With r2SCAN, we obtain for tetragonal CaMgSi$_{2}$As$_{4}$ (I-4) a net spin moment of 0.00 μ_B/atom.

Calculations on cubic KFePdF$_{6}$ (F-43m) with r2SCAN+U yield a formation energy per atom of -2.31 eV per atom.

With PBE, we obtain for Ca4La3As3 (P63mc) a net spin moment of 0.00 μ_B/atom.

Calculations on tetragonal SrCrF$_{4}$ (I4/mcm) with r2SCAN+U+rVV10 (remark: the magnetic order is undecided) yield a net spin moment of 0.67 μ_B/atom.

With DD-r2SCANH with spin-orbit coupling, we obtain for CsAg3S2 (P-3m1) a calculated E$_{g}$ of 3.66 eV.

With PBE, we obtain for hexagonal Sc$_{3}$Ti (P6$_{3}$/mmc) a crystallographic density D$_{x}$ of 3.36 g/cc, an energy relative to the most stable decomposition products of 66 meV per atom, a cohesive energy of the solid of 4.34 eV per atom and a density of states at the Fermi level of 1.76 per eV per atom.

Calculations on Sr2CrVO6 (P63mc) with r2SCAN+U yield a crystallographic density D$_{x}$ of 5.17 g/cc and an energy relative to the most stable decomposition products of 95 meV per atom.

Measurements on BaCoO2 (P3121) find a volume of 16.62 Å³/atom (diffraction). With r2SCAN, we obtain for BaCoO2 (C2/c) a cell volume per atom of 16.5 Å3/atom.

Calculations on hexagonal SmAgSn (P6$_{3}$mc) with PBE yield a cell volume per atom of 25.0 Å3/atom.

With PBE, we obtain for Ti7Fe9Si2 (R-3m) a crystallographic density D$_{x}$ of 6.32 g/cc, an energy relative to the most stable decomposition products of 90 meV per atom, a cohesive energy of the solid of 5.47 eV per atom and a density of states at the Fermi level of 0.60 per eV per atom.

With DD-r2SCANH with spin-orbit coupling, we obtain for orthorhombic CsRbKTe$_{3}$ (Amm2) a DD-r2SCANH minimum direct gap minus fundamental gap of 0.56 eV.

With r2SCAN+rVV10, we obtain for triclinic MnSbClF$_{4}$ (P-1) a largest atomic magnetic moment of 4.10 μB, a magnetization of 0.00 T and an energy change from FM to the most stable non-FM ordering of -28 meV per magnetic atom.